GGA-PBEsol gives rhombohedral Fe4Ni3Co (space group R3m) an average volume per atom of 11 A^3/atom.

GGA-PBEsol gives trigonal ZnLiNaO2 (space group P3m1) (-1.2% [0001] uniaxial strain) an average volume per atom of 11 A^3/atom.

GGA-PBEsol predicts that rhombohedral SnIn2Cu4 (space group R-3m) (12 GPa) has an average volume per atom of 15 A^3/atom.

HSE predicts that orthorhombic CuSrO2 (space group Cmcm) (+2% [010] uniaxial strain) has an average volume per atom of 14 A^3/atom.

GGA-PBEsol gives tetragonal Co2RhSc3 (space group I4/mmm) (3 GPa) an average volume per atom of 15 A^3/atom.

GGA-PBEsol predicts that orthorhombic MgSnCd2O4 (space group Imm2) has an average volume per atom of 17 A^3/atom.

GGA-PBEsol predicts that BaSrGa2F10 (space group C2) has an average volume per atom of 17 A^3/atom.

r2SCAN+D3(BJ) gives triclinic ordered CuZn0.5Cd0.5GaS3 (space group P1) (+2.4% biaxial strain parallel to (001)) an average volume per atom of 20 A^3/atom.

rVV10 gives Pt2NiPdSe8 (space group P-1) an average volume per atom of 21 A^3/atom.

GGA-PBEsol predicts that Fe6GaGe (space group P-6m2) (-3% biaxial strain in the (0001) plane) has an average volume per atom of 11 A^3/atom.

r2SCAN+rVV10 gives cubic BiKN2 (space group Fd-3m) an average volume per atom of 26 A^3/atom.

rev-vdW-DF2 predicts that trigonal In3Se2S (space group P3m1) has an average volume per atom of 29 A^3/atom.

As measured, unstrained Ru (P63/mmc) has a volume of 13.55 Å³/atom (diffraction). HSE gives Ru (+1.6% biaxial strain parallel to (0001)) an average volume per atom of 14 A^3/atom.

SevenNet-0 (machine-learned potential) predicts that monoclinic Pb6S2SeTe3 (space group C2/m) (+1.5% biaxial strain parallel to (001)) has an average volume per atom of 32 A^3/atom.

HSE predicts that trigonal Ga2AlAg3S6 (space group P31m) (P31m site ordering, fraction of unlike pairs = 33%) has an average volume per atom of 19 A^3/atom.

r²SCAN predicts that YbCo2Ga2 (space group I4/mmm) has an average volume per atom of 16 A^3/atom.